Simulation summary

BaPdGe3 [Fmm2]
functional: SCAN+rVV10
computed band gap: 0.00 eV

Ti3AlN [Pm-3m]
functional: OFR2
computed band gap: 0.00 eV

ordered In0.6Al0.4P0.8Sb0.2 [Imm2], -1.6% uniaxial strain along [100]
functional: r²SCAN
computed band gap: 0.75 eV

BiScS3 [R3c], -1.6% uniaxial strain along [1-100]
functional: HSE06
computed band gap: 2.40 eV

half-Heusler PtScSb [F-43m], -2% biaxial strain in the (110) plane
functional: HSE06
computed band gap: 0.82 eV

AuInI2 [C2/m], -0.5% uniaxial strain along [100]
functional: B1WC
computed band gap: 1.10 eV

Al4NP3 [Amm2], at 4 GPa
functional: HSE03
computed band gap: 0.22 eV

RhV6Si [Pm-3]
functional: HSE06
computed band gap: 0.00 eV

IrNb [Cmcm]
functional: HISS+SOC
computed band gap: 0.00 eV
measured: IrNb (phase not stated): band gap = 0 eV (a metal, no gap)

Fe3As2 [P-3m1], on the lattice of Ru3As2
functional: PBEsol
remark: doubtful
computed band gap: 0.00 eV

W2NbS4Te2 [Cm], at 4.5 GPa
functional: HISS
computed band gap: 0.00 eV

ordered AuIn0.5Al0.5Te2 [I-4]
functional: HSE06
computed band gap: 0.58 eV

lithium peroxide [P-6m2]
functional: HSE06
computed band gap: 4.10 eV
measured: LiO (P63/mmc): optical gap = 3.0 eV (powder, 295 K, UV/Vis diffuse reflectance)

Ba2AsCl [P4/mmm]
functional: HSE06
computed band gap: 0.40 eV

Sr3BaO3 [R3m]
functional: GW (G0W0@PBE)
computed band gap: 0.71 eV

NaAgYInI6 [R3]
functional: HSE06
computed band gap: 3.29 eV

BiCsS2 [R3m]
functional: HSE06
computed band gap: 1.87 eV
measured: BiCsS2 (β, CsSbS2 type, P21/c): band gap = 1.43 eV

B2 RuV, -3% biaxial strain in the (111) plane, other dimensions held
functional: r²SCAN
computed band gap: 0.00 eV
measured: unstrained RuV (CsCl type, Pm-3m): band gap = 0 eV (a metal, no gap)

PbSnTl2Te3 [Cm]
functional: LDA
computed band gap: 0.27 eV

Nb2Pb3O8 [R-3m]
functional: r2SCAN+rVV10
computed band gap: 3.42 eV
measured: Nb2Pb3O8 (phase not stated): band gap = 2.72 eV

K2NaH2F [Cm], -2.4% biaxial strain in the (001) plane
functional: GW (G0W0@r2SCAN)
computed band gap: 6.34 eV

CuRu2Nb3 [P4/mmm]
functional: rev-vdW-DF2
computed band gap: 0.00 eV

GaSc6N7 [I4/mmm], on the lattice of Sc6InN7
functional: N12
computed band gap: 0.00 eV

AuBaP [I4_1md]
functional: vdW-DF2
remark: doubtful: this method may have relaxed the cell to another structure than the given one
computed band gap: 0.43 eV